SevenNet-l3i5 (machine-learned potential) predicts that Ca2ZrPbO6 (P4/mmm, no. 123) has a G_H of 62.88 GPa, a Hill-averaged Young's modulus of 163.0 GPa, a second-order elastic constant C11 of 214.8 GPa, a second-order elastic constant C12 of 115.8 GPa, a second-order elastic constant C13 of 70.40 GPa and a second-order elastic constant C33 of 256.1 GPa.
PBE+D3(BJ) predicts that PtSSe (P1, no. 1) has a volumetric mass density of 9.078 g/cm³, a nearest-neighbor distance averaged over all atoms of 2.435 Å, an a-axis length of 6.035 Å, a unit cell dimension b of 6.041 Å and a lattice constant c of 7.346 Å.
r2SCAN meta-GGA gives Zn2PCl (P3m1) a volumetric mass density of 3.640 g/cm³, a nearest-neighbor distance averaged over all atoms of 2.331 Å, an a-axis length of 3.949 Å, a lattice constant c of 6.661 Å and a mean radius of the first coordination shell around the zinc site of 2.276 Å.
DFT (PBEsol) gives TaNbRu2 (P4/mmm, no. 123) (under biaxial strain of +1.5% in the (001) plane) a D(E) averaged from about 0.2 eV below to about 0.2 eV above E_F of 0.921 states/eV per atom and a mean in-plane stress σ_∥ (positive = tensile) of 4.885 GPa.
DFT-LDA gives α-LiAlO2 (under biaxial strain of +0.5% in the (11-20) plane) a static k value of 11.1.
r2SCAN meta-GGA predicts that GeTiO4 (F-43m, no. 216) (cell parameters taken from GeSiO4) has a theoretical energy gap of 5.94 eV.
r2SCAN meta-GGA predicts that BaSrZr2O6 (P4/mmm, no. 123) (+2.4% strain along the [001] axis, no transverse cell relaxation) has a theoretical energy gap of 3.67 eV.
CHGNet 0.3.0+D3(BJ) (machine-learned potential) gives ZrSnSSe3 (P3m1, no. 156) a cell volume per atom of 23.8 Å3/atom.
DFT (PBE) predicts that Ba3ZrSn2O9 (P4/mmm, no. 123) has an electron effective mass m* of 0.20 m_e.
DFT (PBE) predicts that MnPd2Bi (Pmma, no. 51) has a maximum site-projected spin moment of 3.890 μ_B.
DFT (PBE) gives In3Ga5N4As4 (P3m1, no. 156) ([1-100] axis strained uniaxially by +1.5%) a cell volume per atom of 19.3 Å3/atom.
DFT-LDA gives Ti3AlN (Pm-3m, no. 221) a cell volume per atom of 13.4 Å3/atom.
PET-MAD-S 1.6 (machine-learned potential) predicts that calcite-type ZnCO3 ([0001] axis strained uniaxially by -2.4%) (remark: without LO-TO splitting) has a maximum zone-center phonon frequency (no LO-TO splitting) of 1394 cm-1. Experimentally, unstrained ZnCO3 (R-3c) has a highest zone-centre phonon of 1408 cm⁻¹ (powder, Raman).
DFT (PBE) gives LiAg2Al (P4/mmm, no. 123) a D(E) averaged from about 0.2 eV below to about 0.2 eV above E_F of 0.254 states/eV per atom and a Fermi velocity averaged over the Fermi surface of 12.13 10⁵ m/s.
RPBE gives SrY2Si2 (P4mm, no. 99) (remark: doubtful: it includes the strain energy of another functional's geometry) an E_f of -0.29 eV per atom.
SCAN predicts that ZrCd2 (I4/mmm) has a theoretical energy gap of 0.00 eV.
PBEsol+D3(BJ) gives Ga8Te2Se3S3 (Cm) an electron effective mass m* of 0.16 m_e.
MACE-MPA-0 (machine-learned potential) predicts that WNiAl2 (Fm-3m) has an isotropic aggregate V_P of 5.126 km/s, a speed of sound (shear waves, polycrystal) of 2.121 km/s and a θ_D from elastic constants of 300.2 K.
DFT (PBEsol) gives Hf3TiO8 (I-42m, no. 121) a volumetric mass density of 9.237 g/cm³, a nearest-neighbor distance averaged over all atoms of 1.970 Å, an a-axis length of 4.985 Å, a lattice constant c of 10.29 Å and an average of the 4 shortest interatomic distances from the Ti site of 1.855 Å.
BLYP predicts that YScAlN3 (Imm2, no. 44) (at 12 GPa) has a cell volume per atom of 11.4 Å3/atom.
DFT (PBEsol) predicts that InGaN2 (P-4m2, no. 115) (under biaxial strain of -2% in the (001) plane) has a min. optical phonon freq. at Γ (imag. as negative) of 141.3 cm-1.
GW (G0W0@PBE) predicts that RbCaInP2 (P-4m2, no. 115) (under biaxial strain of -1.2% in the (001) plane) has a theoretical energy gap of 1.68 eV.
r2SCAN meta-GGA gives Y2Pd2Pb (P4/mbm) a cell volume per atom of 22.5 Å3/atom. Experiment gives Y2Pd2Pb (P4/mbm) a volume of 21.95 Å³/atom (diffraction).
GW (G0W0@PBE) gives orthorhombic perovskite BaTiO3 (under biaxial strain of +0.75% in the (010) plane) a theoretical energy gap of 3.67 eV. When unstrained BaTiO3 (P4mm) is measured, the band gap is 3.2 eV.